Calculated properties

[DFT-PBE] wurtzite gallium nitride (P6₃mc), under biaxial strain of +2.4% in the (101̄0) plane (remark: without LO-TO splitting): highest optical phonon frequency at Γ = 617 cm-1; vs expt.: unstrained GaN (P63mc): highest zone-centre phonon 692 cm⁻¹ (300 K, inelastic x-ray scattering)
[DFT-PBEsol] Ta-Mo-Co compound TaMoCo₆ (P6̄m2), under biaxial strain of -0.75% in the (0001) plane: relative change in the (0001) interplanar spacing = 0.465 %
[DFT-PBE] cadmium telluride (P6₃/mmc): formation energy from the elements = -0.3 eV per atom; vs expt.: CdTe (zincblende, F-43m): formation enthalpy -22.1 kcal/mol
[DFT (LDA)] Mn-Cu-Al compound Mn₂CuAl (Pmmm): formation energy from the elements = 0.1 eV per atom